Calculated properties

| Formula | Symmetry | Method | Remark | Mean atomic volume [A^3/atom] | expt. |
|---|---|---|---|---|---|
| CsBe₂BO₃F₂ | R32 | GGA-PBE | - | 14.2 | volume = 13.58 Å³/atom (293 K, diffraction) |
| CoNi₃SiPb₃ | Pm | MACE-MPA-0 (machine-learned potential) | doubtful: it relaxed to a cell whose proportions differ from the given one's by over 8% | 18.0 | - |